Simulation summary

Mn3P in I-4 (+1.6% uniaxial strain along [001]) was studied in BEEF-vdW, where its calculated bandgap energy equals 0.00 eV. Experiment gives unstrained Mn3P (I-4) a band gap of 0 eV (a metal, no gap).